Computed values

crystal & space group & system & method & remark & maximum zone-center phonon frequency (no LO-TO splitting) [1/cm] & experimental value \\
\hline
NiWF6 & R-3 & - & PBEsol & without LO-TO splitting & 571 & - \\
Y$_{3}$SeP$_{2}$ & Immm, #71 & - & PET-OMat-S (machine-learned potential) & without LO-TO splitting & 294 & - \\
CaZnSSe & P$\bar{4}$m2, #115 & - & N12 & without LO-TO splitting & 329 & - \\
monoclinic RbAgSb2S4 & C2 & on the lattice of RbKSb2S4 & SG4 & doubtful: a control may not isolate what it is meant to, or may not be quite as described; without LO-TO splitting & 331 & - \\
CdHgZn2S4 & I-42m & - & PET-OMat-S (machine-learned potential) & without LO-TO splitting & 297 & - \\
alpha-O & C2/m & at 3 GPa & rVV10 & without LO-TO splitting & 1504 & - \\
Zn$_{2}$Hg$_{4}$Se$_{5}$Te & P3m1, #156 & - & Stillinger-Weber (force field) & without LO-TO splitting & 311 & - \\
post-perovskite calcium tin oxide & - & uniaxial strain ε = -1% along [100] & PBEsol & without LO-TO splitting & 669 & - \\
CsKIn$_{2}$Pb$_{2}$ & P4mm, #99 & - & PBEsol & without LO-TO splitting & 126 & - \\
MoPt$_{3}$ & Pmmn, #59 & (100) plane strained biaxially by +1.6%, remaining dimensions unchanged & r2SCAN & without LO-TO splitting & 183 & - \\
SrCaFe$_{4}$Ge$_{4}$ & Cmmm, #65 & - & HSE06 & without LO-TO splitting & 267 & - \\
TiRh$_{2}$Ge$_{2}$ & I4/mmm, #139 & +2% (001) biaxial strain & PET-OMat-S (machine-learned potential) & without LO-TO splitting & 323 & - \\
gallium(III) nitride (GaN) & - & [1$\bar{1}$00]–[11$\bar{2}$0] shear strain: +2.25% & GFN1-xTB (tight binding) & without LO-TO splitting & 461 & unstrained GaN (P63mc): highest zone-centre phonon = 692 cm⁻¹ (300 K, inelastic x-ray scattering) \\
FePS & P2$_{1}$/c, #14 & - & MACE-MPA-0 (machine-learned potential) & without LO-TO splitting & 387 & - \\
BaIr$_{2}$Ru & R3m, #160 & - & PBEsol & without LO-TO splitting & 190 & - \\
In$_{3}$AlSbP$_{3}$ & Pmm2, #25 & constrained to the In$_{3}$AlAsP$_{3}$ lattice & r2SCAN & without LO-TO splitting & 429 & - \\